First-principles data

Li3UO4 (#139), [100] axis strained uniaxially by +1% / PBEsol / largest spin moment on one atom: 0.781 μB / energy relative to the unstrained cell: 0.634 meV/atom / uniaxial stress, positive in tension: 1.993 GPa
In2AsSb (#166) / r2SCAN / elastic constant C13: 48.17 GPa / elastic constant C33: 89.26 GPa / elastic constant C44: 35.24 GPa / Poisson's ratio (Hill average): 0.323 / longitudinal speed of sound in a polycrystal: 3.723 km/s / transverse speed of sound in a polycrystal: 1.902 km/s
V4CrFe (#123), +2% (001) biaxial strain, out-of-plane dimension fixed / HSE06 / lowest optical phonon at the zone centre (negative if imaginary): 111.0 cm⁻¹
Ba3Ga3Ge2SbO14 (P321) / HSE06 / calculated band gap: 4.99 eV
KYIn2Cl6 (#146) / PBEsol (remark: doubtful: two programs disagree under PBEsol) / mean electron effective mass: 1.73 m_e
LiNbO3-type ZnTiO3 (R3c), -3% biaxial strain in the (0001) plane / PBEsol / static dielectric constant: 30.5; vs experiment: unstrained ZnTiO3 (R-3): static permittivity 20 (at 1 MHz)
CdZnGe2Sb4 (#82) / r2SCAN (remark: without LO-TO splitting) / highest zone-center phonon frequency: 221 cm-1
Ba2ZnGe (#160) / r2SCAN+rVV10 / formation energy: -0.46 eV/atom
KNa2P (Pmmn) / r2SCAN / volume: 28.0 Å³/atom
BeCdGe2P4 (#82) / LDA (remark: doubtful: it includes the strain energy of another functional's geometry) / formation energy: -0.15 eV/atom
Lu2Y2GaN5 (#166) / PBEsol (remark: doubtful) / mean electronic relative permittivity: 11.34 / long-wavelength refractive index (mean over directions): 3.367
NiAl (#194) / PBEsol / volume: 13.7 Å³/atom; vs experiment: NiAl (Pm-3m): volume 11.96 Å³/atom (diffraction)
Tl2CdSnTe3Se (Cm) / PBEsol / density of states within about 0.2 eV of the Fermi level: 0.386 states/eV per atom
BeInAlTeSe3 (#1) / PBEsol (remark: doubtful) / static dielectric constant: 10.7
TeP2O6F2 (#147) / HSE06+D3 / volume: 14.6 Å³/atom
VWSi2C4 (P3m1) / PBEsol (remark: without LO-TO splitting) / highest zone-center phonon frequency: 824 cm-1